When undoped TiS3 (P21/m) is measured, the band gap is 1.07 eV (optical absorption). When Mn_S (site 1 of 3) in titanium trisulphide (TiS3) (P21/m, no. 11) (1 of 24 replaced) is calculated with HSE (remark: doubtful), the theoretical maximum bandgap in the neighbourhood of the Fermi energy is 0.699 eV.

When neutral Cd_Te (next to 4 Cd) in HgCd5Se4Te2 (Cm, no. 8) (36 atoms/cell) is calculated with HSE, the theoretical maximum bandgap in the neighbourhood of the Fermi energy is 0.561 eV and the theoretical E_gap (HOMO-LUMO) is 0.342 eV.

We ran HSE on Pb_Ge in β-SrGeP2O8 (1 of 4 replaced) and found that its theoretical maximum bandgap in the neighbourhood of the Fermi energy is 4.360 eV and its theoretical E_gap (HOMO-LUMO) is 4.360 eV.

When Ni_As in BiAsSe3 (R3m, no. 160) (1 of 7 replaced) is calculated with HSE (remark: doubtful: the moment doesn't fit the electron count, so bands are partly filled on this k-mesh), the theoretical maximum bandgap in the neighbourhood of the Fermi energy is 1.045 eV, the theoretical E_gap (HOMO-LUMO) is 0.000 eV, the net magnetic moment of the simulation cell (spin only) is 2.5 Bohr magnetons and the maximum local spin moment is 1.506 Bohr magnetons.

When Sn_P (site 1 of 2) in calcium monophosphide (CaP) (P-62m, no. 189) (1 of 18 replaced) is calculated with M08-HX (remark: doubtful), the theoretical maximum bandgap in the neighbourhood of the Fermi energy is 1.725 eV, the theoretical E_gap (HOMO-LUMO) is 1.725 eV and the net magnetic moment of the simulation cell (spin only) is 1 Bohr magnetons.

Measurements on undoped GaN (2H, P63mc) find a band gap of 3.44 eV (direct). We ran HSE on Be_Ga in wurtzite gallium(III) nitride (1 of 18 replaced) and found that its theoretical maximum bandgap in the neighbourhood of the Fermi energy is 3.306 eV and its theoretical E_gap (HOMO-LUMO) is 0.000 eV.

In the lab, AgInO2 (R-3m) shows a band gap of 2.0 eV. We ran N12-SX on 3R-silver indium oxide and found that its theoretical maximum bandgap in the neighbourhood of the Fermi energy is 1.676 eV and its theoretical E_gap (HOMO-LUMO) is 1.676 eV.

We ran WC on antiperovskite Sr3GeO (Pnma, no. 62) and found that its theoretical maximum bandgap in the neighbourhood of the Fermi energy is 0.325 eV and its theoretical E_gap (HOMO-LUMO) is 0.325 eV.

Measurements on Nb2Cu3O8 (P-1) find a band gap of 2.5 eV (film, 145 nm, 295 K, UV-vis absorption edge). We ran vdW-DF-C09 on In_Cu (site 1 of 2) in Nb2Cu3O8 (P-1, no. 2) (1 of 6 replaced) (remark: not the ground state) and found that its theoretical maximum bandgap in the neighbourhood of the Fermi energy is 1.658 eV and its theoretical E_gap (HOMO-LUMO) is 0.000 eV.

When Zn substituting for Ga (next to 4 P) in In5Ga2P5As2 (Cm) (1 in 6) is calculated with vdW-DF, the theoretical maximum bandgap in the neighbourhood of the Fermi energy is 0.415 eV and the theoretical E_gap (HOMO-LUMO) is 0.000 eV.

We ran HSE on As_S (site 3 of 3) in AlLa3MgS7 (P63, no. 173) (1 of 14 replaced) and found that its theoretical maximum bandgap in the neighbourhood of the Fermi energy is 1.257 eV, its theoretical E_gap (HOMO-LUMO) is 1.216 eV, its net magnetic moment of the simulation cell (spin only) is 1 Bohr magnetons and its maximum local spin moment is 0.390 Bohr magnetons.

When neutral S_i in SnSrS3 (Cmcm, no. 63) (30 atoms/cell) is calculated with optB86b-vdW, the theoretical maximum bandgap in the neighbourhood of the Fermi energy is 0.541 eV and the theoretical E_gap (HOMO-LUMO) is 0.541 eV.

We ran HSE on neutral Vac_Br in a sheet of YHBrI (36 atoms/cell) and found that its theoretical maximum bandgap in the neighbourhood of the Fermi energy is 2.293 eV, its theoretical E_gap (HOMO-LUMO) is 1.382 eV and its net magnetic moment of the simulation cell (spin only) is 1 Bohr magnetons.

Experimentally, AlGaCu2Te4 (alloy, I-42d) has a band gap of 1.45 eV (nanostructure). When Sn_Al in AlGaCu2Te4 (I-4, no. 82) (1 of 4 replaced) is calculated with r²SCAN, the theoretical maximum bandgap in the neighbourhood of the Fermi energy is 0.207 eV and the theoretical E_gap (HOMO-LUMO) is 0.000 eV.

We ran GW (G0W0@r2SCAN) on S substituting for O (site 1 of 9) in breyite (CaSiO3) (P-1) (1 in 36) and found that its theoretical maximum bandgap in the neighbourhood of the Fermi energy is 6.763 eV and its theoretical E_gap (HOMO-LUMO) is 6.763 eV.

We ran M06-SX on In5Ga2P2As5 (Imm2) and found that its theoretical maximum bandgap in the neighbourhood of the Fermi energy is 0.980 eV and its theoretical E_gap (HOMO-LUMO) is 0.980 eV.

We ran r2SCAN+D3(BJ)-ATM on Br_O (site 2 of 3) in aluminium tetraoxycarbide (Al4CO4) (Cmc21, no. 36) (1 of 16 replaced) and found that its theoretical maximum bandgap in the neighbourhood of the Fermi energy is 0.900 eV and its theoretical E_gap (HOMO-LUMO) is 0.593 eV.

When Ga_Hg in HgMg3Se4 (P-43m, no. 215) (1 of 4 replaced) is calculated with HSE, the theoretical maximum bandgap in the neighbourhood of the Fermi energy is 2.148 eV and the theoretical E_gap (HOMO-LUMO) is 0.000 eV.

When AlGa6As7 (C2, no. 5) is calculated with r²SCAN, the theoretical maximum bandgap in the neighbourhood of the Fermi energy is 1.196 eV and the theoretical E_gap (HOMO-LUMO) is 1.196 eV.

When undoped Li2O (Fm-3m) is measured, the band gap is 8.0 eV (single crystal). When Cd_Li in antifluorite lithia (6.25% Cd doping) is calculated with revM11 (remark: doubtful), the theoretical maximum bandgap in the neighbourhood of the Fermi energy is 5.302 eV.

When F_O (site 2 of 2) in a sheet of scandium oxyiodide (ScOI) (1 of 8 replaced) is calculated with r2SCAN+D3(BJ)-ATM (remark: doubtful: the moment doesn't fit the electron count, so bands are partly filled on this k-mesh), the theoretical maximum bandgap in the neighbourhood of the Fermi energy is 2.232 eV and the theoretical E_gap (HOMO-LUMO) is 0.000 eV.

When In substituting for Cd (site 1 of 2) in Cd3HgS2Te2 (Amm2) (1 in 12) is calculated with AK13, the theoretical maximum bandgap in the neighbourhood of the Fermi energy is 1.009 eV and the theoretical E_gap (HOMO-LUMO) is 0.000 eV.

When neutral Vac_Ge in Sr4GeS5 (I4, no. 79) (40 atoms/cell) is calculated with HSE, the theoretical maximum bandgap in the neighbourhood of the Fermi energy is 1.718 eV and the theoretical E_gap (HOMO-LUMO) is 1.718 eV.

We ran HISS on N substituting for O in LaYO3 (P-6m2) (1 in 18) and found that its theoretical maximum bandgap in the neighbourhood of the Fermi energy is 3.333 eV, its theoretical E_gap (HOMO-LUMO) is 3.333 eV, its net magnetic moment of the simulation cell (spin only) is 1 Bohr magnetons and its maximum local spin moment is 0.781 Bohr magnetons.